Computed values

Formula & Space group & Case & Method & Remark & Result & expt. \\
\hline
Pt2SnHfSe8 & P2/m & - & revTPSS & - & CBM effective mass 0.34 m_e & - \\
Mn3Ni5 & Cmmm & +1% uniaxial strain along [010] & DFT (PBEsol) & - & magnetic moment per atom 1.64 μB/atom & - \\
In2AgCu2Pd3 & R3m & - & SevenNet-0 (machine-learned potential) & without LO-TO splitting & maximum zone-center phonon frequency (no LO-TO splitting) 160 cm-1 & - \\
VFeIrNi & Pmmm & +1% biaxial strain in the (001) plane, other dimensions held & DFT-LDA & doubtful & magnetic moment per atom 0.40 μB/atom & - \\
MoZnBa2O6 & Fm-3m & - & DFT (PBEsol) & doubtful & incompressibility 142 GPa & - \\
S & P21/c & -2.4% uniaxial strain along [001] & r2SCAN+D3(BJ) & - & reciprocal of the direction-averaged inverse hole effective mass 1.210 m_e; energy relative to the unstrained structure 0.694 meV/atom; uniaxial stress (tension positive) -0.303 GPa & - \\
NbW7 & P4/mmm & at 16 GPa & HISS+SOC & - & cell volume per atom 15.3 Å³ per atom & - \\
C5H5NO3 & P-1 & - & r2SCAN+D3(BJ) & - & cell volume per atom 9.2 Å³ per atom & volume 10.03 Å³/atom (293 K, diffraction) \\